GaN by rSCAN → computed bandgap energy 2.4 eV [lab value: band gap = 3.4 eV (bulk)]
YScN$_2$ (P4/mmm) by GGA-PBEsol → volume 13 Å³/atom
Ag3CdNiSe4 (P-43m), spins alternating (110) planes by GGA-PBE → volume 25 Å³/atom
ordered Sc$_{0.5}$Al$_{0.5}$N (I4$_1$/amd), (001)-plane biaxial strain: +1.6% by GGA-PBEsol → energy relative to the unstrained structure 5.677 meV atom⁻¹, mean in-plane stress (negative in compression) 6.016 GPa
wurtzite BP by GFN1-xTB (tight binding) → bulk modulus K 163 GPa [lab value: BP (F-43m): bulk modulus = 172 GPa]
Ga$_3$AlIn$_2$N$_6$ (P31m) by GFN1-xTB (tight binding) (remark: without LO-TO splitting) → top zone-centre optical mode 521 cm-1
MnCo$_4$Ni$_3$ (P$\bar{4}$m2), +2% axial strain in the [001] direction by SevenNet-l3i5 (machine-learned potential) → volume 11 Å³/atom
CsCl-type CsBr by r²SCAN → volume 40 Å³/atom